Compound	Symmetry	Case	Functional	Remark	Bulk modulus [GPa]	observed
ordered Si0.5Ge0.5O2	No. 119	-	MACE-MPA-0 (machine-learned potential)	-	179	-
AgBeSb	No. 186	-	PET-MAD-S 1.6 (machine-learned potential)	-	56	-
NbTiRu2O8	No. 10	-	PET-MAD-S 1.6 (machine-learned potential)	-	218	-
ordered InSe0.5S0.5	No. 186	-	PET-MAD-S 1.6+D3(BJ) (machine-learned potential)	-	31	-
TiCoNiSi6	No. 44	-	SevenNet-l3i5 (machine-learned potential)	-	136	-
NaLiTaNbO6	R3	-	MACE-MPA-0 (machine-learned potential)	-	98	-
TaZrSi2	No. 166	-	MACE-MPA-0 (machine-learned potential)	-	128	-
Ni2CuSn	Fm-3m	-	MACE-MPA-0 (machine-learned potential)	-	153	-
HfTiVN3	No. 107	-	MACE-MPA-0 (machine-learned potential)	-	254	-
ordered Cd0.5Hg0.5Se0.5Te0.5	No. 156	-	DFT-PBEsol	-	46	-
Cs2Te3	Cmc21	-	DFT-PBEsol	-	15	-
NbReB	No. 69	-	SevenNet-l3i5 (machine-learned potential)	-	315	-
CoAuSn8	No. 21	-	DFT-PBEsol	-	68	-
vacancy-ordered double perovskite Cs2SnCl6	-	-	DFT (LDA)	-	21	-
ordered CdSe0.75Te0.25	No. 25	-	DFT-r2SCAN	-	49	-
CdAl2O4	No. 74	-	DFT-PBEsol	-	190	-
InAlAsBi	P3m1	-	MACE-MPA-0 (machine-learned potential)	-	40	-
delafossite AgInO2	-	-	DFT-PBEsol	-	124	-
Co4Fe2InGe	P4/nmm	-	PET-OMat-S (machine-learned potential)	-	169	-
LiF	Fm-3m	-	DFT (LDA)	-	87	bulk modulus = 70 GPa (isothermal, extrapolated to 0 K)
CsPbI3	No. 221	-	MACE-MPA-0 (machine-learned potential)	-	16	CsPbI3 (Pnma): bulk modulus = 14 GPa (powder, synchrotron XRD in a diamond anvil cell)
ordered Sc0.5Ga0.5N	No. 123	-	DFT-PBEsol	-	211	-
cubic PbTiO3	-	-	DFT-PBEsol	-	190	PbTiO3 (P4mm): bulk modulus = 81.56 GPa
ordered PtSi0.25Sn0.75	No. 6	-	PET-MAD-S 1.6 (machine-learned potential)	-	129	-
MoMnNi2	Pmmm	-	MACE-MPA-0 (machine-learned potential)	not the ground state	172	-
Ru2NiCu3	No. 164	-	MACE-MPA-0 (machine-learned potential)	-	188	-
Ge5Se4Te	C2/m	-	PET-OMat-S (machine-learned potential)	-	48	-
face-centered cubic Au	-	-	PBE+rVV10L	-	153	bulk modulus = 171 GPa (isothermal)
TmLi2In	No. 225	lattice fixed to that of TmAu2In	DFT-PBEsol	-	34	-
wurtzite InN	P63mc	-	DFT-PBE	-	122	bulk modulus = 125.5 GPa (powder, x-ray diffraction in a diamond-anvil cell)
ordered GaP0.25Sb0.75	No. 25	-	DFT-r2SCAN	-	60	-
ordered In0.5Al0.5As0.5Sb0.5	No. 25	-	DFT-PBE	-	48	-